Simulation summary

Crystal & Symmetry & System & Functional & Result & measured \\
\hline
Tl2TcBr2F4 & C2/m & - & r²SCAN+rVV10 & mean Tl Bader volume 27.9 Å3; mean Tc Bader volume 11.6 Å3; mean Br Bader volume 31.7 Å3; mean F Bader volume 14.7 Å3 & - \\
C$_{10}$H$_8$Br$_4$Cu$_2$S$_8$ & P2$_1$/c & - & r²SCAN+rVV10 & absorption cross section per unit volume of a small sphere in water from 400 to 700 nm 4.9 μm²/μm³; absorption cross section per unit volume of a small sphere in water from 700 to 1350 nm 4.1 μm²/μm³ & - \\
Ca1 Cs1 F6 Zn1 & C2/m & - & r2SCAN meta-GGA & magnetization 0.079 T; degree of spin polarisation at the Fermi energy -100 % & - \\
Ba6 H8 S1 & R$\bar{3}$ & - & r2SCAN meta-GGA & average Ba Bader charge 1.33 e; average H Bader charge -0.80 e; average S Bader charge -1.48 e & - \\
Nb5Rh6Ga & Immm & - & r2SCAN meta-GGA & reflectance (λ = 450 nm) 57 %; reflectance (λ = 550 nm) 57 %; reflectance (λ = 633 nm) 60 %; reflectance (λ = 650 nm) 60 % & - \\
Mg1 P2 Rh5 Sc1 & P4/mmm & - & r2SCAN meta-GGA & volume 14.6 Å3/atom & - \\
C$_{10}$H$_5$BrF$_6$O$_3$S & P$\bar{1}$ & - & r²SCAN+rVV10 & number of electrons in occupied 3p states per S atom 1.4; centre of gravity of the occupied S 3p states with respect to the top of the valence band -7.45 eV; number of electrons in occupied 4p states per Br atom 5.0; centre of gravity of the occupied Br 4p states with respect to the top of the valence band -2.03 eV; number of electrons in occupied 2p states per F atom 5.0; centre of gravity of the occupied F 2p states with respect to the top of the valence band -6.29 eV & - \\
Ag2 La4 N1 & I4/mmm & - & r2SCAN meta-GGA & La–N nearest-neighbor distance 2.57 angstrom; La–Ag nearest-neighbor distance 2.98 angstrom & - \\
Ca4 Pd3 Si1 & Pmm2 & - & r2SCAN meta-GGA & intraband plasma frequency 3.32 eV; √⟨v_F²⟩ 4.71 ×10⁵ m/s; electrical resistivity times electron MFP 23.3 ×10⁻¹⁶ Ω m²; lowest Drude plasma frequency 1.51 eV; maximum plasma frequency 4.22 eV; ρλ product along the best axis 16.0 ×10⁻¹⁶ Ω m² & - \\
Ir1 O4 Rh1 & I4$_1$md & - & r2SCAN meta-GGA & Ir–O nearest-neighbor distance 1.94 angstrom; Rh–O nearest-neighbor distance 1.96 angstrom & - \\
YCu5 & F-43m & - & r2SCAN meta-GGA & calculated electronic band gap 0.00 eV & - \\
N7 Pa3 U1 & Cmcm & - & r²SCAN shifted to the HSE06 gap & calculated energy difference ΔE (absorption onset minus band gap) 0.39 eV; direct absorption edge (α = 10 μm⁻¹) 3.09 eV; direct absorption coefficient at 589 nm 0.00 per μm; ideal solar cell efficiency for a 0.5 μm thick absorber with direct absorption only 7.4 % & - \\
YB6 & Pm-3m & - & r2SCAN meta-GGA & intraband plasma frequency 5.90 eV; √⟨v_F²⟩ 10.6 ×10⁵ m/s; electrical resistivity times electron MFP 15.7 ×10⁻¹⁶ Ω m² & plasma energy = 5.2 eV (single crystal, optical spectroscopy) \\
Al1 Au5 Sn2 & C2/m & - & r2SCAN meta-GGA & unscreened plasma energy of the conduction electrons 6.43 eV; minimum Drude plasma frequency over polarization directions 5.82 eV; energy of the lowest plasmon mode 10.71 eV; negative of the ratio of the real to the imaginary part of the permittivity at 633 nm 1.2; solar absorptivity of the opaque material 22 %; visible light transmittance of a 10 nm film 21 % & - \\
Cl6 Rb4 Sr1 & R$\bar{3}$c & - & r²SCAN+rVV10 & average electron effective mass 0.45 mₑ & - \\
Li1 O4 Rb1 W1 & Cc & - & r2SCAN meta-GGA & W–O nearest-neighbor distance 1.78 angstrom; Li–O nearest-neighbor distance 1.90 angstrom; Rb–O nearest-neighbor distance 2.91 angstrom & - \\
Ba1 H9 Re1 & Cmcm & - & r2SCAN meta-GGA & c-axis electron effective mass 0.64 mₑ; m$_e$*[010] 1.6 mₑ; electron effective mass along a 3.1 mₑ & - \\
LiSrMnBr6 & P312 & - & r²SCAN+U+rVV10 & formation energy -1.52 eV per atom & - \\
Ba6 Bi4 O1 & P4/mnc & - & r²SCAN+rVV10 & B/G 1.48; longitudinal acoustic velocity 2.89 km/s; transverse speed of sound 1.72 km/s; Debye-averaged speed of sound 1.91 km/s; Debye temperature 168 K; minimum lattice thermal conductivity 0.31 W/m·K & - \\
F8 Rb3 Tl1 Zn2 & P$\bar{3}$m1 & - & r2SCAN meta-GGA & mean Rb Bader volume 28.2 Å3; mean Tl Bader volume 26.2 Å3; mean Zn Bader volume 11.7 Å3; mean F Bader volume 18.4 Å3 & - \\
Al1 Ge3 Ru4 & P4/mmm & 99Ru Mössbauer effect & r2SCAN meta-GGA & ⟨δ⟩ relative to Ru metal -0.59 mm/s & - \\
Ti4Se5S & C2/m & - & r2SCAN meta-GGA & bandwidth of hyperbolic dispersion 0.18 eV; average interband contribution to Im(ε) in the 800–2500 nm range 24 & - \\
La4 Mg1 O13 Si3 & P6$_3$ & - & r2SCAN meta-GGA & EFG V$_{zz}$ (Mg) -1.05 ×10²¹ V/m²; EFG asymmetry parameter η at the Mg site 0.00; absolute value of eQV_zz/h at the magnesium nucleus 5.04 MHz; highest-frequency Mg NQR line 1.51 MHz; EFG V$_{zz}$ (Si) -1.51 ×10²¹ V/m²; EFG asymmetry parameter η at the Si site 0.98 & - \\
Ge3 P1 Te4 Y8 & R$\bar{3}$m & - & r²SCAN+rVV10 & D(E$_F$) with spin-orbit interaction 0.17 per eV per atom & - \\